crystal; space group; case; functional; remark; magnetic moment [μ_B/atom]; experimental value
MnNiSe₂O₈; P3̄m1, No. 164; -; DFT-r2SCAN; not the ground state; 0.58; -
Ni₈Ga; I4/mmm, No. 139; -; DFT-HSE06; doubtful: the cell isn't fully relaxed; 0.63; -
cubic SrVO3; Pm-3m; +6.75% shear strain between [110] and [001]; DFT-r2SCAN; -; 0.20; -
KNiGaF6; P312; spins up-up-down; DFT-HSE06; -; 0.07; -
Pt₃Ni; P4/mmm, No. 123; +1.6% uniaxial strain along [001], other dimensions held; WC; -; 0.36; -
BaVMnP₂; I4̄m2, No. 119; -0.75% biaxial strain in the (001) plane; DFT-PBEsol; doubtful; 0.25; -
In₂CuMnS₄; Pmm2, No. 25; -; DFT (LDA); -; 0.52; -
MnLi₂SiTe₄; I4̄2m, No. 121; on the lattice of MgLi2SiTe4; DFT-PBEsol; -; 0.62; -
Ta₂Pt₉Ni; P4/mmm, No. 123; -; vdW-DF-cx; -; 0.04; -
FePd (iron palladium); Pm3̄m, No. 221; -; DFT-PBEsol; not the ground state; 1.70; FePd (alloy, Fm-3m): saturation moment per atom = 1.685 μB (magnetic induction)
VS2; P-3m1; on the lattice of SeS2; LDA+SOC; -; 0.34; -
Sr3NiNb2O9; P-3m1; -; DFT-PBEsol; -; 0.13; -
CrNbN₂; Cm, No. 8; -; DFT-HSE06; -; 0.00; -
IrCo₃Ni; Imm2, No. 44; -2% biaxial strain in the (010) plane; DFT-r2SCAN; -; 0.00; -
MnPSiO; Pmc2₁, No. 26; -; DFT-HSE06; -; 1.04; -
SmHO₂; P2₁/m, No. 11; -; HISS; -; 1.25; -
Mn₂NbVO₈; P2/m, No. 10; -; DFT-HSE06; -; 0.67; -
Rh₂Ni₃; Immm, No. 71; -; DFT-r2SCAN; doubtful; 0.85; -
CrBiSe2; R-3m; -; DFT-HSE06; -; 0.00; -
Cr₂BiTe₆; P3̄1m, No. 162; spins ferromagnetic; DFT-HSE06; -; 0.52; -
Nb₄Ti₄Ru₄Al₃Ga; P4̄3m, No. 215; -; DFT-r2SCAN; -; 0.50; -
DyGaH₄F₂; I4/mmm, No. 139; -; DFT-HSE06; -; 0.62; -
Co₂PdGeSi₂; P4/mmm, No. 123; -; DFT-PBEsol; -; 0.16; -
Rh₃Ni; P6₃/mmc, No. 194; -; DFT (LDA); -; 0.50; -